{"formula": "ordered Mg0.5Cd0.5Se0.75Te0.25", "sg": "Cm", "xc": "HSE06@PBE", "computed direct band gap [eV]": 1.732}
{"formula": "Al3BN4", "sg": "Cmc21", "xc": "r2SCAN0", "computed direct band gap [eV]": 6.292}
{"formula": "KLiTe", "sg": "P4/nmm", "case": "+2% biaxial strain in the (001) plane, other dimensions held", "xc": "HSE03", "computed direct band gap [eV]": 2.889}
{"formula": "ordered BaZr0.5Ti0.5O3", "sg": "P4/mmm", "case": "under biaxial strain of +1.5% in the (001) plane", "xc": "DFT-PBE", "computed direct band gap [eV]": 2.272}
{"formula": "beta-sodium disulfide", "case": "under 2 GPa", "xc": "DFT-PBEsol", "computed direct band gap [eV]": 1.181}
{"formula": "ordered Ba0.5Sr0.5HfO3", "sg": "P4/mmm", "xc": "HSE06@PBE", "computed direct band gap [eV]": 5.531}
{"formula": "SnHfSi2O8", "sg": "Immm", "xc": "PBE+U", "computed direct band gap [eV]": 2.619}
{"formula": "CuSrF3", "sg": "P2/m", "xc": "HSE06+D3(BJ)", "computed direct band gap [eV]": 4.526}
{"formula": "HfSnSe2S2", "case": "sheet, +1.6% uniaxial strain in its plane, at right angles to a shortest lattice vector", "xc": "DFT-HSE06", "computed direct band gap [eV]": 1.091}
{"formula": "AlInO3", "sg": "R32", "xc": "HSE06@PBE", "computed direct band gap [eV]": 4.198}
{"formula": "Bi4O3Te3", "case": "2D sheet", "xc": "DFT-HSE06", "computed direct band gap [eV]": 1.093}
{"formula": "yttrium scandate (YScO3)", "sg": "I4/mcm", "xc": "DFT-PBEsol", "computed direct band gap [eV]": 2.992}
{"formula": "PbSn2C3", "sg": "P3m1", "case": "-3% uniaxial strain along [0001], other dimensions held", "xc": "PBE+D3", "computed direct band gap [eV]": 0.913}
{"formula": "Ta3NbN4O4", "sg": "Cm", "case": "-2% biaxial strain in the (100) plane", "xc": "HSE06@PBE", "computed direct band gap [eV]": 3.655}
{"formula": "TiSiC2", "sg": "P3m1", "xc": "DFT-PBEsol", "computed direct band gap [eV]": 1.292}
{"formula": "V2BiTaO10", "sg": "P4", "xc": "HSEsol", "computed direct band gap [eV]": 2.179}
{"formula": "Sc3Al2BN6", "sg": "C2/m", "xc": "DFT-HSE06", "computed direct band gap [eV]": 1.187}
{"formula": "WTiO5", "sg": "Pmc21", "xc": "DFT-HSE06", "computed direct band gap [eV]": 2.232}
{"formula": "Ga2PBr", "sg": "R3m", "xc": "DFT (LDA)", "computed direct band gap [eV]": 1.314}
{"formula": "HgCd5S3Se3", "sg": "P3m1", "xc": "DFT-r2SCAN", "computed direct band gap [eV]": 0.604}
{"formula": "ordered ZnSe0.5Te0.5", "sg": "R3m", "case": "under biaxial strain of -2% in the (0001) plane", "xc": "DFT-PBE", "computed direct band gap [eV]": 0.448, "expt.": "unstrained ZnSe0.5Te0.5 (alloy, F-43m): band gap = 2.3 eV"}
{"formula": "ordered Mg0.5Zn0.5O", "sg": "Cm", "xc": "HSE06@PBE", "computed direct band gap [eV]": 3.890, "expt.": "Mg0.5Zn0.5O (alloy, P63mc): band gap = 4.5 eV (film)"}
{"formula": "CaPb2I6", "sg": "P3m1", "case": "under biaxial strain of +0.75% in the (0001) plane", "xc": "DFT (LDA)", "computed direct band gap [eV]": 2.046}
{"formula": "AlSc2BN4", "sg": "Pm", "xc": "DFT-PBEsol", "computed direct band gap [eV]": 0.402}